{"compound": "ordered Al0.5In0.5N", "space_group": "#115", "method": "PBE0", "calculated electronic band gap [eV]": 2.81, "experiment": "Al0.5In0.5N (alloy, wurtzite, P63mc): optical gap 2.56 eV (film, sputtered on sapphire, degenerate n-type 10^20-10^21 cm-3, Burstein-Moss shifted)"}
{"compound": "rock-salt CsCl", "space_group": "Fm-3m", "system": "at 2 GPa", "method": "PBE0@PBE", "calculated electronic band gap [eV]": 7.16, "experiment": "CsCl (Pm-3m) at ambient pressure: band gap 8.3 eV"}
{"compound": "Pb2SnSe2Te", "space_group": "I4mm", "method": "PBE0@PBE", "calculated electronic band gap [eV]": 0.58}
{"compound": "NbVS3Te", "space_group": "#156", "method": "LDA (VWN)", "calculated electronic band gap [eV]": 0.00}
{"compound": "YMoSi", "space_group": "P4/nmm", "system": "on the lattice of YMnSi", "method": "RPBE", "calculated electronic band gap [eV]": 0.00}
{"compound": "Ge2Sn", "space_group": "#164", "method": "r²SCAN", "calculated electronic band gap [eV]": 0.00}
{"compound": "CsCl-type TlI", "space_group": "Pm-3m", "method": "HSE06@PBE", "calculated electronic band gap [eV]": 2.38, "experiment": "TlI (Cmcm): band gap 2.79 eV"}
{"compound": "La2WO6", "space_group": "I-42m", "system": "-1% biaxial strain in the (001) plane", "method": "GGA-PBE", "calculated electronic band gap [eV]": 4.05}
{"compound": "AgCl", "system": "two-dimensional crystal", "method": "GGA-PBE", "calculated electronic band gap [eV]": 2.10}
{"compound": "wurtzite AlAs", "space_group": "#186", "method": "revPBE+D3", "calculated electronic band gap [eV]": 1.82, "experiment": "AlAs (cubic, F-43m): band gap 2.16 eV (indirect)"}
{"compound": "TaVN2", "space_group": "P-6", "method": "PBE+rVV10L", "calculated electronic band gap [eV]": 0.00}
{"compound": "Ga6N5As", "space_group": "#8", "method": "AM05", "calculated electronic band gap [eV]": 0.00}
{"compound": "MgZnO2", "space_group": "Pmn21", "system": "+2% biaxial strain in the (001) plane, other dimensions held", "method": "HSE06@PBE", "calculated electronic band gap [eV]": 3.54, "experiment": "Mg0.5Zn0.5O (alloy): band gap 4.5 eV (film, metastable solid solution)"}
{"compound": "Ba3SrTa2O9", "space_group": "#194", "method": "HSE06@PBE", "calculated electronic band gap [eV]": 5.69}
{"compound": "HfZrCu", "space_group": "I4mm", "method": "PW91", "calculated electronic band gap [eV]": 0.00}
{"compound": "ZrSeTe", "system": "two-dimensional crystal", "method": "LDA", "calculated electronic band gap [eV]": 0.45}
{"compound": "ordered MoS1.25Se0.75", "space_group": "#156", "system": "-1% biaxial strain in the (0001) plane", "method": "HSE06@PBE", "calculated electronic band gap [eV]": 1.12}
{"compound": "ordered Sc0.5Al0.5N", "space_group": "#123", "system": "+1.6% biaxial strain in the (110) plane", "method": "GGA-PBEsol", "calculated electronic band gap [eV]": 0.57}
{"compound": "Sr3InNbO7", "space_group": "#107", "method": "MS2", "calculated electronic band gap [eV]": 0.00}
{"compound": "ordered Ga0.5Al0.5N", "space_group": "#160", "system": "on the lattice of InAlN2", "method": "GGA-PBE", "calculated electronic band gap [eV]": 1.37}
{"compound": "ordered Mg0.25Cd0.5Zn0.25S", "space_group": "#156", "method": "PBE+D4", "calculated electronic band gap [eV]": 1.65}
{"compound": "LaAu3SiAl", "space_group": "#10", "system": "-4.5% uniaxial strain along [100]", "method": "r2SCAN+D4", "calculated electronic band gap [eV]": 0.00}
{"compound": "ordered In0.25Ga0.75P0.75As0.25", "space_group": "#8", "method": "GGA-PBEsol", "calculated electronic band gap [eV]": 0.93}
{"compound": "TaTiO4", "space_group": "#65", "method": "GGA-PBEsol", "calculated electronic band gap [eV]": 0.00}